hybrid DFT (HSE06) gives ZnCuAs (#216) a calculated VBM–CBM gap of 0.28 eV. hybrid DFT (HSE06) gives TaBa$_2$SbO$_6$ (#146) a calculated VBM–CBM gap of 3.45 eV. In the lab, BiOF (P4/nmm) shows a band gap of 3.6 eV (direct). hybrid DFT (HSE06) gives BiOF (#62) a calculated VBM–CBM gap of 4.57 eV. hybrid DFT (HSE06) gives AlMgLiSe$_3$ (#8) a calculated VBM–CBM gap of 3.11 eV. As measured, Zn2SrP2 (P-3m1) has a band gap of 1.7 eV (powder, diffuse reflectance). hybrid DFT (HSE06) predicts that Zn$_2$SrP$_2$ (#164) has a calculated VBM–CBM gap of 1.46 eV. GW (G0W0 from r2SCAN) gives Mg2TiS4 (Cmmm) (start: r²SCAN) a calculated VBM–CBM gap of 1.79 eV. DFT (r2SCAN) predicts that UBa$_2$O$_5$ (#15) has a calculated VBM–CBM gap of 2.43 eV. Experimentally, Hg4BiSe2Cl5 (P21/c) has a band gap of 2.53 eV (powder, diffuse reflectance). hybrid DFT (HSE06) predicts that Hg$_4$BiSe$_2$Cl$_5$ (#14) has a calculated VBM–CBM gap of 3.06 eV. hybrid DFT (HSE06) predicts that AgTlSb$_2$Te$_4$ (#166) has a calculated VBM–CBM gap of 0.57 eV. hybrid DFT (HSE06) predicts that PtSnSe (Pca21) has a calculated VBM–CBM gap of 0.64 eV. hybrid DFT (HSE06) gives NaCsO (#129) a calculated VBM–CBM gap of 2.57 eV. Experimentally, TiSnO3 (R-3) has a band gap of 1.82 eV (powder, diffuse reflectance). GW (G0W0 from r2SCAN) predicts that ilmenite-type TiSnO3 (R-3) (start: r²SCAN) has a calculated VBM–CBM gap of 2.45 eV. hybrid DFT (HSE06) predicts that Cs2HfO3 (Cmcm) has a calculated VBM–CBM gap of 4.61 eV. Experimentally, CuLiS (phase not stated) has an optical gap of 2.5 eV (forbidden direct transition assumed, sputtered film, optical transmission and reflection). hybrid DFT (HSE06) gives CuLiS (#166) a calculated VBM–CBM gap of 2.35 eV. r2SCAN+rVV10 predicts that BiGeSbSe$_4$ (#160) has a calculated VBM–CBM gap of 0.47 eV. hybrid DFT (HSE06) gives RbK2TbCl6 (R3) (remark: 4f levels left out) a calculated VBM–CBM gap of 6.62 eV.